{"formula": "alpha-Bi2SeO5", "sg": "Aem2", "xc": "rev-vdW-DF2", "volume [Å³ per atom]": 16.1, "measured": "volume 15.91 Å³/atom (293 K, diffraction)"}
{"formula": "manganese nickel phosphide (Mn3NiP2)", "sg": "Pmc21", "xc": "PBE", "volume [Å³ per atom]": 11.6}
{"formula": "ordered Mg0.5Zn0.5O", "sg": "P3m1", "case": "+3.6% (0001) biaxial strain", "xc": "rigid-ion Morse (force field)", "remark": "doubtful: it relaxed to a cell whose proportions differ from the given one's by over 8%", "volume [Å³ per atom]": 10.7}
{"formula": "SnSi3C2Ge2", "sg": "Pm", "case": "+1.6% (010) biaxial strain", "xc": "PBEsol", "volume [Å³ per atom]": 16.8}
{"formula": "ZrSi4C5", "sg": "P3m1", "xc": "GFN1-xTB (tight binding)", "volume [Å³ per atom]": 12.4}
{"formula": "intermetallic Cd4Pd3AuPb4", "sg": "C222", "xc": "PBEsol", "volume [Å³ per atom]": 21.6}
{"formula": "tantalum disulphide", "sg": "R-3m", "case": "-1.5% (0001) biaxial strain", "xc": "PBE+D3(BJ)", "volume [Å³ per atom]": 18.3, "measured": "unstrained TaS2 (Fmm2): volume 35.06 Å³/atom (diffraction)"}
{"formula": "calcium cobalt zinc phosphide (Ca3Co2Zn2P4)", "sg": "P-3m1", "xc": "PBE", "volume [Å³ per atom]": 18.4}
{"formula": "PbZrO3", "sg": "P4mm", "xc": "r2SCAN", "volume [Å³ per atom]": 14.6, "measured": "PbZrO3 (Pbam): volume 14.25 Å³/atom (300 K, diffraction)"}
{"formula": "gallium aluminum oxide (GaAlO3)", "sg": "R-3", "case": "+0.75% (0001) biaxial strain", "xc": "MACE-MPA-0 (machine-learned potential)", "volume [Å³ per atom]": 9.4}
{"formula": "Sr2H3NO6", "sg": "P-62m", "xc": "r2SCAN", "volume [Å³ per atom]": 11.2, "measured": "volume 11.20 Å³/atom (293 K, diffraction)"}
{"formula": "AuPd4", "sg": "R-3m", "xc": "PET-OMAD-S (machine-learned potential)", "volume [Å³ per atom]": 15.0}